crystal & symmetry & observed & functional & computed band gap [eV] \\
\hline
LaNiGa & Pnma, no. 62 & - & DFT (r2SCAN) & 0.0 \\
ZnAl2S4 & Pmm2, no. 25 & ZnAl2S4 (layered hexagonal): band gap 4.36 eV & hybrid DFT (HSE06) & 3.1 \\
MgScAlO4 & R3m, no. 160 & - & hybrid DFT (HSE06) & 6.1 \\
Th3As4 & I-43d & band gap 0.43 eV (experimental value quoted from the Gmelin handbook) & DFT (r2SCAN) & 0.6 \\